Calculated properties

compound  symmetry  system  theory  result  experiment
PbCd$_{2}$ZnSe$_{4}$  P1, #1  Cm ordered phase, 54% dissimilar pairs  PBEsol  energy difference ΔE with respect to the Cm arrangement having 46% dissimilar-atom pairs -11.43 meV atom⁻¹  -
BaSrCuP$_{2}$  Cmc2$_{1}$, #36  (001)-plane biaxial strain: +2%, cell clamped out of plane  r2SCAN  density of states N(E) averaged over approximately E$_{F}$ ± 0.2 eV 0.588 states/eV per atom; strain energy per atom 6.884 meV atom⁻¹; direction-averaged in-plane stress σ$_{ip}$ (positive for tension) 2.069 GPa  -
MnAlSi  Pnma, #62  -  HSEsol  calculated smallest valence-to-conduction band gap at the same k-point 2.254 eV  -
WO2  R3m  -  rev-vdW-DF2  Hill shear modulus 62.37 GPa; Hill-averaged Young's modulus 157.2 GPa; C$_{11}$ 528.1 GPa; C$_{12}$ 174.5 GPa; C$_{13}$ 12.95 GPa  -
SnSe$_{2}$  I4/mcm, #140  -  LDA  V/N 24.2 Å3/atom  SnSe2 (P-3m1): volume = 25.74 Å³/atom (diffraction)
Ta2Te3  C2/m  -1% biaxial strain in the (001) plane  rev-vdW-DF2  V/N 25.8 Å3/atom  unstrained Ta2Te3 (C2/m): volume = 25.83 Å³/atom (diffraction)
Ge$_{2}$SnTe$_{4}$  C2/m, #12  (001) in-plane biaxial strain of -1.6%  MS-B86bl  density of states N(E) averaged over approximately E$_{F}$ ± 0.2 eV 0.394 states/eV per atom  -
FePd$_{3}$  P4/mmm, #123  -  PBEsol  V/N 14.0 Å3/atom  -
ordered Sr$_{0.5}$Ca$_{0.5}$Co$_{2}$C$_{2}$  I422, #97  -  r2SCAN  lattice parameter along the a axis 6.079 Å; length of lattice vector c 8.167 Å; theoretical density 4.527 g/cm^3; average nearest-neighbour interatomic distance 2.031 Å  -
R-Nb$_{2}$O$_{5}$  -  (010) in-plane biaxial strain of +1%  r2SCAN  conduction-band effective mass 0.69 m_0  unstrained Nb2O5 (phase not stated): electron mass = 3 m_e (density-of-states)
Mn$_{4}$CoCu$_{7}$Al$_{4}$  P$\bar{4}$3m, #215  -  r2SCAN  net magnetic moment μ 1.01 Bohr magnetons per atom  -
HgTe  P6$_{3}$/mmc, #194  pressurized to 2 GPa  PBEsol  density of states N(E) averaged over approximately E$_{F}$ ± 0.2 eV 0.498 states/eV per atom; average electron speed at the Fermi level 3.801 10⁵ m/s  -